Calculations on MgZn3Se2Te2 [Cmm2] with PBEsol+D3 yield a volume of 26.1 A^3/atom.
With SevenNet-0 (machine-learned potential), we obtain for orthorhombic CaSrBa₂P₂O [Immm, orthorhombic] a volume of 27.3 A^3/atom.
Calculations on orthorhombic AlIn₂NiIr₂Ti₃ [Amm2, orthorhombic] with r²SCAN yield a volume of 15.9 A^3/atom.
Calculations on monoclinic ordered GdTa₀.₅Nb₀.₅O₄ [P2, monoclinic] with PBEsol yield a volume of 12.4 A^3/atom.
With EAM (force field), we obtain for tetragonal Mo₂Ti [I4/mmm, tetragonal] a volume of 16.1 A^3/atom.
Calculations on orthorhombic VCdO₃ [Pnma, orthorhombic] with PET-OMat-S (machine-learned potential) yield a volume of 14.2 A^3/atom. As measured, VCdO3 (Pnma) has a volume of 13.39 Å³/atom (diffraction).
Calculations on orthorhombic CdTlBr₃ [Pnma, orthorhombic] with HSE06 yield a volume of 31.7 A^3/atom. In experiments on it, the volume is 29.86 Å³/atom (diffraction).
With PBEsol, we obtain for rhombohedral Lu₄SrBa₂O₉ [R3, rhombohedral] a volume of 15.6 A^3/atom.
Calculations on cubic Cd₄Ni₁₆LuY₃ [P4̄3m, cubic] with PBEsol yield a volume of 13.8 A^3/atom.
With PET-OMat-S+D3(BJ) (machine-learned potential), we obtain for Sr2ZnWO6 [I4/m] a volume of 12.8 A^3/atom. Experiment gives Sr2ZnWO6 (Fm-3m) a volume of 12.59 Å³/atom (diffraction).
Calculations on monoclinic InAl₂Cu₃Se₆ [C2, monoclinic] with rVV10 yield a volume of 22.7 A^3/atom.
Calculations on monoclinic ordered ZnGeTe₀.₅Se₀.₅ [Pm, monoclinic] with r²SCAN (remark: doubtful: this method may have relaxed the cell to another structure than the given one) yield a volume of 22.5 A^3/atom.
Calculations on monoclinic CoC₄N₂H₈O₄ [C2/m, monoclinic] with rVV10 yield a volume of 8.7 A^3/atom. Experimentally, it has a volume of 8.70 Å³/atom (120 K, diffraction).
Calculations on triclinic Hg₄Au₃AgS₄ [P1̄, triclinic] with PBEsol yield a volume of 23.6 A^3/atom.
With PET-MAD-S 1.6+D3(BJ) (machine-learned potential), we obtain for monoclinic ordered Cd₀.₄Zn₀.₆S₀.₄Te₀.₆ [Cm, monoclinic] a volume of 26.7 A^3/atom.
Calculations on orthorhombic Co₆Nb₅Ti [Immm, orthorhombic] with PET-OMat-S (machine-learned potential) yield a volume of 14.1 A^3/atom.
Calculations on hexagonal NaBC [P6₃/mmc, hexagonal] with HSE06 yield a volume of 9.4 A^3/atom.
With MACE-MPA-0 (machine-learned potential), we obtain for tetragonal Ga₄Co₅Ge [P4/mmm, tetragonal] a volume of 11.9 A^3/atom.
With PBEsol, we obtain for orthorhombic PbGeSi₃ [Imm2, orthorhombic] a volume of 23.9 A^3/atom.
Calculations on NbSe2 [Cm] with HSE06+D3(BJ) yield a volume of 20.2 A^3/atom. In the lab, NbSe2 (P-6m2) shows a volume of 21.56 Å³/atom (diffraction).
Calculations on Cd4At7Cl [P1] with HSE06 yield a volume of 47.9 A^3/atom.
Calculations on orthorhombic CdPdCa [Pnma, orthorhombic] with PBEsol yield a volume of 21.7 A^3/atom.
With r²SCAN, we obtain for antiperovskite Sr3NSb [Pm-3m] a volume of 28.0 A^3/atom.
Calculations on cubic GaAgAuSc [F4̄3m, cubic] with PBEsol yield a volume of 17.2 A^3/atom.